DFT-PBEsol run on NaBiF4 (space group I41/amd, no. 141) finished: direction-averaged optical dielectric constant = 2.841, orientationally averaged refractive index in the long-wavelength limit = 1.686, Δn (n_e − n_o) = 0.082
EV93 run on BaMgPH (space group P63mc, no. 186), -1% biaxial strain in the (0001) plane finished: direction-averaged optical dielectric constant = 6.092, orientationally averaged refractive index in the long-wavelength limit = 2.468
DFT-PBEsol run on RbKNa2SeS (space group Imm2) finished: direction-averaged optical dielectric constant = 3.813, orientationally averaged refractive index in the long-wavelength limit = 1.953
HLE16 run on AgAlTe2 (space group I-42d), +1.6% uniaxial strain along [110], other dimensions held finished: direction-averaged optical dielectric constant = 6.162, orientationally averaged refractive index in the long-wavelength limit = 2.482
DFT-PBEsol run on SrPbO3 (space group C2/m, no. 12) (remark: doubtful) finished: direction-averaged optical dielectric constant = 5.175, orientationally averaged refractive index in the long-wavelength limit = 2.275
DFT-r2SCAN run on SnPbO3 (space group R3) finished: direction-averaged optical dielectric constant = 4.610, orientationally averaged refractive index in the long-wavelength limit = 2.147
r2SCAN+D3(BJ) run on Ca3SrNb2O9 (space group P-3m1, no. 164) finished: direction-averaged optical dielectric constant = 3.708, orientationally averaged refractive index in the long-wavelength limit = 1.925, Δn (n_e − n_o) = -0.155
DFT-PBEsol run on Ra4SO3 (space group C2/m, no. 12) finished: direction-averaged optical dielectric constant = 4.824, orientationally averaged refractive index in the long-wavelength limit = 2.196
r2SCAN+D3(BJ)-ATM run on Ga2Se5 (space group I4/m, no. 87) finished: direction-averaged optical dielectric constant = 9.542, orientationally averaged refractive index in the long-wavelength limit = 3.089
DFT-r2SCAN run on Sr4SnS5 (space group I4/mmm, no. 139) (remark: doubtful) finished: direction-averaged optical dielectric constant = 6.808, orientationally averaged refractive index in the long-wavelength limit = 2.609
DFT-PBEsol run on HgSb2F8 (space group C2/m) finished: direction-averaged optical dielectric constant = 3.175, orientationally averaged refractive index in the long-wavelength limit = 1.782
DFT-PBEsol run on Mg2GeO4 (space group Fd-3m) finished: direction-averaged optical dielectric constant = 3.443, orientationally averaged refractive index in the long-wavelength limit = 1.855, Δn (n_e − n_o) = 0.000; vs experiment: refractive index = 1.769 (powder, at 589 nm, grain immersion in white light)
DFT-PBEsol run on Ca2Ta2O7 (space group C2/m, no. 12) finished: direction-averaged optical dielectric constant = 3.433, orientationally averaged refractive index in the long-wavelength limit = 1.853
DFT-r2SCAN run on ordered Ba0.5Sr0.5SnN2 (space group I-4, no. 82) finished: direction-averaged optical dielectric constant = 6.058, orientationally averaged refractive index in the long-wavelength limit = 2.461
DFT-PBEsol run on ordered CsPbBr1.5Cl1.5 (space group Cm, no. 8) finished: direction-averaged optical dielectric constant = 3.917, orientationally averaged refractive index in the long-wavelength limit = 1.979
r2SCAN+D3(BJ)-ATM run on α-Zn2V2O7 (space group C2/c), +2% biaxial strain in the (001) plane finished: direction-averaged optical dielectric constant = 4.069, orientationally averaged refractive index in the long-wavelength limit = 2.017
DFT-PBEsol run on β-NaFeO2-type MgSiN2 finished: direction-averaged optical dielectric constant = 4.418, orientationally averaged refractive index in the long-wavelength limit = 2.102
DFT-r2SCAN run on CsRbNa4Cu2S4 (space group Cmmm) finished: direction-averaged optical dielectric constant = 3.443, orientationally averaged refractive index in the long-wavelength limit = 1.855
DFT-PBEsol run on Mg3HgS2Se2 (space group R3m) (remark: doubtful) finished: direction-averaged optical dielectric constant = 5.704, orientationally averaged refractive index in the long-wavelength limit = 2.388
DFT-PBEsol run on Ag3TeSe3Br (space group R3m) (remark: doubtful) finished: direction-averaged optical dielectric constant = 9.120, orientationally averaged refractive index in the long-wavelength limit = 3.020
r2SCAN+D3(BJ)-ATM run on MgZn5S3Se3 (space group P3m1), +2.4% biaxial strain in the (0001) plane, other dimensions held finished: direction-averaged optical dielectric constant = 5.528, orientationally averaged refractive index in the long-wavelength limit = 2.351, Δn (n_e − n_o) = -0.034
DFT-PBEsol run on CsBe4P3 (space group P4/mmm, no. 123) (remark: doubtful) finished: direction-averaged optical dielectric constant = 8.694, orientationally averaged refractive index in the long-wavelength limit = 2.949
DFT-PBEsol run on Cs2AgAs (space group Cmcm, no. 63) (remark: doubtful) finished: direction-averaged optical dielectric constant = 7.362, orientationally averaged refractive index in the long-wavelength limit = 2.713
r2SCAN+D3(BJ) run on ordered MgSn0.5Ge0.5O3 (space group R3, no. 146) finished: direction-averaged optical dielectric constant = 3.494, orientationally averaged refractive index in the long-wavelength limit = 1.869, Δn (n_e − n_o) = -0.092